Calculated properties

TaNb$_3$As$_2$Bi$_2$ (Cm, monoclinic) / PBEsol / volume: 19.7 Å³/atom
w-BN (P63mc) / PBE / bulk modulus: 372 GPa; vs observed: bulk modulus = 400 GPa (wurtzite, 300 K)
Ba2HgTeO6 (Fm-3m) / PBEsol (remark: doubtful) / Poisson's ratio (Hill average): 0.372 / transverse speed of sound in a polycrystal: 2.084 km/s
BaMnWSnO$_6$ (F$\bar{4}$3m, cubic) / SevenNet-l3i5 (machine-learned potential) / volume: 14.1 Å³/atom
Ga$_2$CS (P3m1, trigonal), +1.2% biaxial strain in the (10-10) plane / LDA / volume: 15.7 Å³/atom
W$_2$MoSe$_9$ (Cmmm, orthorhombic) / LDA / density of states within about 0.4 eV of the Fermi level: 0.812 states/eV per atom
Pd$_3$Ni$_5$ (P2/m, monoclinic), +0.75% shear strain between [100] and [010] / MACE-MPA-0 (machine-learned potential) / energy relative to the unstrained cell: 0.208 meV/atom / shear stress: 0.701 GPa
Pb2Se2VO8Cl (P21) / PBEsol / volume: 15.5 Å³/atom; vs observed: volume = 15.75 Å³/atom (293 K, diffraction)
Cr$_2$SeTe (P4mm, tetragonal), on the lattice of Mn2SeTe / LDA / calculated band gap: 0.00 eV
TiTaNbN$_3$ (Imm2, orthorhombic) / PBE / volume: 10.4 Å³/atom
sulphur (P3$_2$21, trigonal) / PBE (remark: without LO-TO splitting) / top optical phonon: 487 cm-1; vs observed: S (orthorhombic (rhombic), Fddd): highest zone-centre phonon = 477 cm⁻¹ (100 K, Raman-active Ag internal mode, Raman scattering)
WSnSe$_4$ (P3m1, trigonal) / r²SCAN+rVV10 / energy of formation: -0.29 eV/atom
antifluorite potassium hexabromoplatinate, +3% biaxial strain in the (001) plane, other dimensions held / LDA / mean distance to the nearest neighbour: 2.711 Å / shortest distance from Br to its first shell of neighbours: 2.460 Å / longest distance from Br to its first shell of neighbours: 2.462 Å
NiSe (F-43m), on the lattice of CuSe / LDA / bulk modulus: 67 GPa
Fe$_3$PdNi$_2$ (C2/m, monoclinic), -2% biaxial strain in the (001) plane / PBEsol / lattice constant a: 10.50 Å / lattice constant b: 2.535 Å / lattice constant c: 5.306 Å / density: 9.489 g/cm³ / mean distance to the nearest neighbour: 2.435 Å / shortest distance from Pd to its first shell of neighbours: 2.535 Å
Cd$_2$ZnSSe$_2$ (Cm, monoclinic), +1% biaxial strain in the (100) plane / SevenNet-0 (machine-learned potential) / energy relative to the unstrained cell: 1.032 meV/atom / mean in-plane stress, positive in tension: 0.627 GPa
B20 cobalt monosilicide (P2$_1$3, cubic), -4.5% uniaxial strain along [110] / PBEsol / energy relative to the unstrained cell: 24.33 meV/atom
NbWSe4 (P-6m2) / LDA / density of states within about 0.2 eV of the Fermi level: 0.469 states/eV per atom
CsTlSnF$_6$ (P3m1, trigonal) / PBE / volume: 21.6 Å³/atom
AgAsS$_2$ (R$\bar{3}$, rhombohedral), +1% biaxial strain in the (0001) plane / PBEsol / strain normal to the (0001) plane: -1.772 %
HfWCN (P3m1, trigonal) / PBE / density of states within about 0.2 eV of the Fermi level: 0.385 states/eV per atom / mean Fermi velocity: 3.521 10⁵ m/s / Drude plasma energy (mean over directions): 3.590 eV / Drude plasma energy (in the basal plane): 4.293 eV / Drude plasma energy (along c): 1.343 eV / resistivity times mean free path, ρλ (mean over directions): 15.64 10⁻¹⁶ Ω m²
Cd$_4$Sn$_2$SiGeO$_{12}$ (R3, rhombohedral), on the lattice of Zn4Sn2SiGeO12 / PBE / calculated band gap: 1.59 eV
PtNiAl$_2$ (Pmn2$_1$, orthorhombic) / rSCAN / density of states within about 0.2 eV of the Fermi level: 0.328 states/eV per atom
gallium(II) selenide, two-dimensional crystal / PET-OMat-S+D3(BJ) (machine-learned potential) / mean in-plane Young's modulus of the sheet: 67.26 N/m
cubic potassium cadmium fluoride / optB88-vdW / volume: 17.3 Å³/atom; vs observed: KCdF3 (Pnma): volume = 16.13 Å³/atom (diffraction)
Ti2VMoS8 (P3m1) / PBE+D3(BJ) / calculated band gap: 0.00 eV
GdAgPb (P6$_3$/mmc, hexagonal) / PBE / net moment: 2.44 μB/atom
Sr3Fe2O5Br2 (I4/mmm), +2.25% uniaxial strain along [001] / PBE+D3(BJ) / mean transverse strain: -0.246 %
Al$_2$Ni$_3$P (R$\bar{3}$m, rhombohedral) / PET-OMat-S (machine-learned potential) / elastic constant C44: 43.60 GPa
ScGaSb$_2$ (R$\bar{3}$m, rhombohedral) / PET-MAD-S 1.6 (machine-learned potential) / volume: 24.9 Å³/atom
Fe$_2$AuNi (P2/m, monoclinic) / PBE / net moment: 1.53 μB/atom
TiNbGeSi$_3$ (C2, monoclinic), +1% uniaxial strain along [100] / PBE (remark: doubtful: it includes the strain energy of another functional's geometry) / energy relative to the unstrained cell: -1.672 meV/atom